{"formula": "BaGdO3(10-10) slab", "sg": "R-3c", "case": "5.3 Å film", "xc": "HSE", "largest spin moment on one atom [μB]": 6.745}
{"formula": "plutonium tribromide (PuBr3)", "sg": "Cmcm", "xc": "rVV10", "largest spin moment on one atom [μB]": 4.813}
{"formula": "Ba2CoSi2O7", "sg": "P-421m", "xc": "r2SCAN+rVV10", "largest spin moment on one atom [μB]": 2.568}
{"formula": "NbOBrI2", "sg": "C2", "case": "neutral O vacancy, 30-atom cell", "xc": "optPBE-vdW", "remark": "doubtful: differences from other cells or methods may come from unequal k-meshes, smearings or other settings", "largest spin moment on one atom [μB]": 0.437}
{"formula": "Ta2S3", "case": "slab cut parallel to the (110) plane, about 11 Å thick, with Mo for the outermost Ta", "xc": "HSE", "largest spin moment on one atom [μB]": 0.602}
{"formula": "NpIn3", "sg": "Pm-3m", "xc": "HSE06+SOC", "largest spin moment on one atom [μB]": 3.465, "largest orbital moment on one atom, in size [μB]": 5.448, "experiment": "ordered moment = 1.5 μB (for Np, 4 K, Mössbauer spectroscopy)"}
{"formula": "MgV2Cl6", "sg": "C2/m", "xc": "r2SCAN+D3(BJ)", "remark": "not the ground state", "largest spin moment on one atom [μB]": 2.621}
{"formula": "TiVO4(010) slab", "sg": "Imm2", "case": "7.5 Å film", "xc": "HSEsol", "largest spin moment on one atom [μB]": 0.835}
{"formula": "Ag2Cr2TiSe6", "sg": "P-31m", "case": "(10-10) surface, 10.8 Å film", "xc": "HSE", "largest spin moment on one atom [μB]": 3.093}
{"formula": "UPd2S4", "sg": "C2/c", "xc": "r²SCAN", "largest spin moment on one atom [μB]": 1.964}
{"formula": "VPt3S3Se5", "sg": "Cm", "case": "2D sheet, 1 layer", "xc": "HSE06+D3(BJ)", "largest spin moment on one atom [μB]": 1.238}
{"formula": "CuV2F12", "sg": "P-1", "case": "2D sheet, 2 layers", "xc": "r2SCAN+D3(BJ)-ATM", "largest spin moment on one atom [μB]": 0.796}